DFT results

Compound  Symmetry  Case  Theory  Result  observed
Ge₄S₂SeTe  Cm  -  B3LYP  calculated lowest direct bandgap 1.007 eV  -
GaNbO₄ (gallium niobate)  C2/m  -  optB88-vdW  calculated lowest direct bandgap 3.865 eV  -
BaCaPBr  R-3m  -  DSH  calculated lowest direct bandgap 3.511 eV  -
Mg₂AgGaTe₄  I-42m  +1.5% axial strain in the [001] direction  hybrid DFT (HSE06)  calculated lowest direct bandgap 2.147 eV; strain energy 0.602 meV atom⁻¹; uniaxial stress σ (positive in tension) 0.406 GPa  -
CsKBi2O4  C2  -  TASK  calculated lowest direct bandgap 3.505 eV  -
Hg₃Zn₂Te₅  I-4m2  uniaxial strain ∥ [001]: +2.4%, transverse dimensions constant  hybrid DFT (HSE06)  calculated lowest direct bandgap 0.542 eV; strain energy 3.379 meV atom⁻¹; uniaxial stress σ (positive in tension) 1.365 GPa  -
B20 ruthenium monosilicide  -  -  HSE12s  calculated lowest direct bandgap 0.840 eV  band gap = 0.26 eV (electrical transport)
GaAlBiSb  Cc  sheared by +3% between the [001] and [010] axes  hybrid DFT (HSE06)  calculated lowest direct bandgap 0.332 eV  -